DFT results

crystal & symmetry & functional & remark & volume [Å³ per atom] & observed \\
\hline
BaIn$_2$O$_4$ & P2$_1$/c & PBE & - & 15.3 & volume = 14.68 Å³/atom (diffraction) \\
Re2P & Pnma & PBEsol, at 300 K with vibrations, on the crystal relaxed again in that & - & 13.6 & volume = 13.62 Å³/atom (diffraction) \\
alpha-dibismuth trimolybdenum dodecaoxide & - & LAK & it relaxed far from the starting structure & 15.0 & volume = 13.99 Å³/atom (diffraction) \\
B27 iron monoboride & - & RPBE & - & 8.1 & volume = 8.23 Å³/atom (300 K, diffraction) \\
fluorite-type SrCl2 & Fm-3m & PBEsol, at 300 K with vibrations, on the crystal relaxed again in that & - & 28.1 & volume = 28.23 Å³/atom (diffraction) \\
orthorhombic calcium bromide & - & LAK & - & 33.0 & volume = 32.74 Å³/atom (diffraction) \\
barium copper sulfur fluoride (BaCuSF) & P4/nmm & LAK & - & 19.8 & - \\
rock salt silver chloride & Fm$\bar{3}$m & rev-vdW-DF2 & - & 21.2 & volume = 21.33 Å³/atom (diffraction) \\